DFT results

According to r2SCAN, ScNiAs (P63mc) (no spin) has an average volume per atom of 15 Å³ per atom.

At the r²SCAN+U level, Fe₈O₁₁ (#5) shows an average volume per atom of 12 Å³ per atom.

At the HSEsol level, Cs2LuO2F (Cmcm) shows an average volume per atom of 22 Å³ per atom.

According to r2SCAN, Ca₄PtAuN₂ (#38) has an average volume per atom of 19 Å³ per atom.

At the r2SCAN level, Na₂Ag₂F₉ (#5) shows an average volume per atom of 14 Å³ per atom.

At the PBE level, TbCd₂ (#191) shows an average volume per atom of 25 Å³ per atom. As measured, it has a volume of 23.96 Å³/atom (diffraction).

According to r2SCAN, CsRb₂BiF₆ (#146) has an average volume per atom of 23 Å³ per atom.

According to r2SCAN, BeV₂N₄ (#122) has an average volume per atom of 10 Å³ per atom.

At the r²SCAN+rVV10 level, Ce₂(CN₂)N₂ (#12) (without spin polarization) shows an average volume per atom of 14 Å³ per atom.

At the r²SCAN+U level, rhombohedral La₂NiMnO₆ (#148) shows an average volume per atom of 12 Å³ per atom.

At the r2SCAN level, Li₂OsTaO₆ (#146) shows an average volume per atom of 10 Å³ per atom.

According to r²SCAN+U, BaFeO₂ (#63) has an average volume per atom of 17 Å³ per atom.

At the r2SCAN level, NiIn₃ (#129) (without spin polarization) shows an average volume per atom of 22 Å³ per atom.

At the r2SCAN level, double perovskite NaBa₂IO₆ shows an average volume per atom of 14 Å³ per atom.

According to r2SCAN, CoFe2ReN4 (I-42m) has an average volume per atom of 12 Å³ per atom.

According to r2SCAN, Cd3MnTe2Se2 (C2) has an average volume per atom of 31 Å³ per atom.

According to r²SCAN+rVV10, Na₂SnN₂ (#164) has an average volume per atom of 16 Å³ per atom.

At the r2SCAN level, Eu₃BO₆ (#36) shows an average volume per atom of 13 Å³ per atom.

At the PBE level, BaGeAs₂ (#122) (without spin polarization) shows an average volume per atom of 29 Å³ per atom.

According to r²SCAN+U, Rb₂CrBr₄ (#139) has an average volume per atom of 39 Å³ per atom.

At the PBE level, Gd₂BeB₇ (#26) shows an average volume per atom of 11 Å³ per atom.

At the r2SCAN level, ZrNiSn (#194) shows an average volume per atom of 18 Å³ per atom. In the lab, ZrNiSn (F-43m) shows a volume of 18.91 Å³/atom (diffraction).

At the r2SCAN level, YCo5P3 (Pnma) shows an average volume per atom of 12 Å³ per atom.

At the rev-vdW-DF2 level, PdTaNbS6 (Cm) shows an average volume per atom of 19 Å³ per atom.